Simulation summary

According to r2SCAN, monteponite (cadmium monoxide) (ε_biax = +1.6% in the (001) plane) (remark: without LO-TO splitting) has a top zone-centre optical mode of 309 1/cm. Experimentally, unstrained CdO (rocksalt, Fm-3m) has a highest zone-centre phonon of 262 cm⁻¹ (infrared measurements). At the PBEsol level, monoclinic silicon(IV) oxide (P21/c, no. 14) (ε_biax = -2.4% in the (001) plane) (remark: without LO-TO splitting) shows a top zone-centre optical mode of 1189 1/cm. Experimentally, unstrained SiO2 (P42/mnm) has a highest zone-centre phonon of 966.2 cm⁻¹ (Raman). According to PBEsol, wolframite nickel tungsten oxide (ε_biax = +0.75% in the (010) plane) (remark: not the ground state; without LO-TO splitting) has a top zone-centre optical mode of 823 1/cm. Experiment gives unstrained NiWO4 (monoclinic wolframite, P2/c) a highest zone-centre phonon of 892 cm⁻¹ (single crystal, 300 K, polarized Raman scattering). According to r2SCAN, orthorhombic ordered HgS0.5Te0.5 (Pmn21, no. 31) (at a pressure of 1.5 GPa) (remark: without LO-TO splitting) has a top zone-centre optical mode of 257 1/cm. At the r2SCAN level, rhombohedral potassium azide (R-3m, no. 166) (remark: without LO-TO splitting) shows a top zone-centre optical mode of 2226 1/cm. In the lab, KN3 (I4/mcm) shows a highest zone-centre phonon of 2002 cm⁻¹ (infrared). At the r2SCAN level, Cd4S2SeTe (R3m) (remark: without LO-TO splitting) shows a top zone-centre optical mode of 287 1/cm. According to PBEsol, tetragonal HfZrIn (I4mm, no. 107) (remark: without LO-TO splitting) has a top zone-centre optical mode of 170 1/cm. At the SevenNet-0 (machine-learned potential) level, AlB2P2As (Imm2) (remark: without LO-TO splitting) shows a top zone-centre optical mode of 640 1/cm. At the PET-MAD-S 1.6 (machine-learned potential) level, tetragonal CaHfGa (P4/nmm, no. 129) (remark: without LO-TO splitting) shows a top zone-centre optical mode of 196 1/cm. At the rVV10 level, hexagonal germanous oxide (P63mc, no. 186) (remark: without LO-TO splitting) shows a top zone-centre optical mode of 575 1/cm. At the SevenNet-0 (machine-learned potential) level, trigonal NaCaScF6 (P3, no. 143) (remark: without LO-TO splitting) shows a top zone-centre optical mode of 421 1/cm. At the PET-OMat-S (machine-learned potential) level, orthorhombic MgScInSi (Pmmm, no. 47) (remark: without LO-TO splitting) shows a top zone-centre optical mode of 284 1/cm. According to B3LYP, tetragonal germanium(IV) oxide (applied [001]–[110] shear of +2.25%) (remark: without LO-TO splitting) has a top zone-centre optical mode of 836 1/cm. As measured, unstrained GeO2 (rutile-type, P42/mnm) has a highest zone-centre phonon of 873 cm⁻¹ (300 K, micro-Raman spectroscopy). According to PBEsol, hexagonal Mg3Y3AuSi2 (P-62m, no. 189) (remark: without LO-TO splitting) has a top zone-centre optical mode of 306 1/cm. At the PET-OMAD-S (machine-learned potential) level, TiV2C2 (R-3m) (remark: without LO-TO splitting) shows a top zone-centre optical mode of 667 1/cm. According to PET-OMAD-S (machine-learned potential), rhombohedral zinc monoxide (R3m, no. 160) (remark: without LO-TO splitting) has a top zone-centre optical mode of 534 1/cm. When ZnO (P63mc) is measured, the highest zone-centre phonon is 552 cm⁻¹ (the silent B1 mode, at 10 K, by inelastic neutron scattering, on a single crystal).